Calculated properties

formula  space group  method  remark  result  lab value
In2O3  R-3  DFT-PBEsol  doubtful  ε_∞ (isotropic average) 4.837; zero-frequency electronic refractive index (directional average) 2.199  In2O3 (Ia-3): electronic permittivity = 4.5; In2O3 (cubic, Tl2O3 type, Ia-3): refractive index = 2.08 (at 589.3 nm)
ZrNiGe  P6_3mc  DFT (LDA)  -  density of states within about 0.2 eV of the Fermi energy 0.261 states/eV per atom  -
wurtzite GaP  P63mc  DFT (LDA)  -  cell volume per atom 20.1 Å^3/atom  GaP (F-43m): volume = 20.24 Å³/atom (diffraction)
Ta3Mn2  R-3m  PET-OMat-S (machine-learned potential)  without LO-TO splitting  maximum zone-center phonon frequency (no LO-TO splitting) 244 cm^-1  -
HfSi4C3Ge2  Cm  DFT (r2SCAN)  -  mean bond length between the Hf site and its 2 nearest neighbours 2.149 Å  -
Mo3SSe3Te2  P3m1  rVV10  -  cell volume per atom 22.5 Å^3/atom  -
Hf3STe3Se2  P1  optB86b-vdW  doubtful: it includes the strain energy of another functional's geometry  E_f -1.13 eV/atom  -
Ta2AgPdAl2  C2/m  PBEsol+DMFT  -  maximum dynamically screened moment of a d shell in the paramagnetic state 0.029 μB; max. d-shell μ_inst 0.768 μB; quasiparticle mass renormalization 1.007  -